r2SCAN run on Sn7Si (space group R3m) finished: volume = 33.3 Å³ per atom
PBEsol run on Sc2In3AlN6 (space group C2/m) finished: directionally averaged hole effective mass (harmonic mean) = 0.474 m₀, G_VRH = 115.3 GPa, Hill-averaged Young's modulus = 289.6 GPa, Poisson's ratio νH in the Hill approximation = 0.256, longitudinal sound speed in the polycrystalline material = 7.288 km/s
rigid-ion Morse (force field) run on MgZn2O3 (space group P3m1), +1.5% biaxial strain parallel to (0001) finished: ΔE vs. the undeformed cell = 3.939 meV/atom, avg. in-plane stress (+ = tension) = 3.513 GPa
PBEsol run on Nb2CdCl6 (space group C2/m) (remark: doubtful: it includes the strain energy of another functional's geometry) finished: E_form = -1.18 eV per atom
PBEsol run on ScIn2N3 (space group Imm2) finished: S-wave velocity of the polycrystalline material = 2.804 km/s, θD^el = 380.2 K
LDA run on Hf2CoCuGe2 (space group P3m1) finished: E_form = -0.69 eV per atom
r2SCANh run on Cd2SiS4 (space group I-42m), uniaxial [100] strain of +3% finished: calculated band gap = 3.13 eV
PBEsol run on SrMgSb (space group I4/mmm) finished: volume = 28.8 Å³ per atom
HISS run on Y2PtAu (space group P4/mmm) finished: volume = 22.2 Å³ per atom
PBEsol run on Cs2PbClI5 (space group I4mm) finished: volume = 42.0 Å³ per atom
HSE12s+SOC run on Ta4WMoAg2 (space group Amm2), keeping the Ta4WMoRu2 lattice finished: calculated band gap = 0.00 eV
LDA run on MgSc2SnO6 (space group R3), at 12 GPa finished: volume = 10.5 Å³ per atom
PBEsol run on Ag2In3Sn (space group Fmm2) (remark: doubtful: the k-mesh, or the interpolation on it, may be too coarse) finished: maximum zone-centre vibrational frequency of the computational cell = 178.1 cm⁻¹
PBEsol run on RbLiMg3O4 (space group Cm) finished: volume = 12.7 Å³ per atom
BLYP run on TiMoRu3Co3 (space group P-4m2) finished: E_form = -0.13 eV per atom
SOGGA11 run on Hf3SnS8 (space group P2) finished: conduction-band effective mass = 0.70 m₀
PBEsol run on cubic BAs (space group F-43m), at 3 GPa (remark: without LO-TO splitting) finished: ω_max(Γ) = 705 cm⁻¹ [measured: BAs (zinc blende, F-43m) at ambient pressure: highest zone-centre phonon = 697.7 cm⁻¹ (single crystal, Raman spectroscopy)]
PET-OMat-S+D3(BJ) (machine-learned potential) run on Zn5S2Se2Te (space group R3m) finished: volume = 22.4 Å³ per atom
PBEsol run on GaBNP (space group P3m1), -3% biaxial strain in the (10-10) plane finished: volume = 11.2 Å³ per atom
LDA run on hexagonal-diamond Ge (space group P63/mmc), +3% uniaxial strain along [1-100], other dimensions held finished: calculated band gap = 0.00 eV
PBEsol run on MgZnI2 (space group P63/mmc) finished: E_form = -0.60 eV per atom
PET-OMAD-S (machine-learned potential) run on HfNi5 (space group Cmmm), +3% biaxial strain parallel to (100) finished: volume = 12.1 Å³ per atom
PBEsol run on CuZn3Te4 (space group P-43m) finished: electronic density of states near the Fermi level (within about 0.4 eV) = 0.423 states/eV per atom, G_VRH = 16.60 GPa, Hill-averaged Young's modulus = 45.14 GPa, maximum zone-centre vibrational frequency of the computational cell = 187.9 cm⁻¹, Poisson's ratio νH in the Hill approximation = 0.359, longitudinal sound speed in the polycrystalline material = 3.563 km/s
r2SCAN run on BiGaSeO6 (space group P312) finished: density ρ = 6.963 g cm⁻³, mean nearest-neighbour distance = 1.889 angstrom, length of lattice vector a = 5.009 angstrom, lattice constant c = 4.979 angstrom, average distance from the Se site to its 6 nearest neighbors = 1.809 angstrom
HSE06 run on Al2S2Te (space group I41md) finished: conduction-band effective mass = 0.52 m₀
LDA run on Ba3Pt3AlZn2In3 (space group Cm) finished: electronic density of states near the Fermi level (within about 0.4 eV) = 0.585 states/eV per atom
r2SCAN+rVV10 run on TeAsI (space group P3m1) (remark: doubtful) finished: conduction-band effective mass = 0.77 m₀
r2SCAN run on SrPbSn2O6 (space group R3), uniaxial [0001] strain of +0.8% finished: low-frequency dielectric constant = 13.3
HSE06 run on YAgSeS (space group Cm) finished: calculated band gap = 2.75 eV
BLYP run on NaBaBiWO6 (space group F-43m) finished: calculated minimum direct band gap = 1.890 eV
MACE-MPA-0 (machine-learned potential) run on PtPdNi4 (space group F-43m) (remark: without LO-TO splitting) finished: ω_max(Γ) = 352 cm⁻¹
SG4 run on half-Heusler ZrNiGe (remark: without LO-TO splitting) finished: ω_max(Γ) = 256 cm⁻¹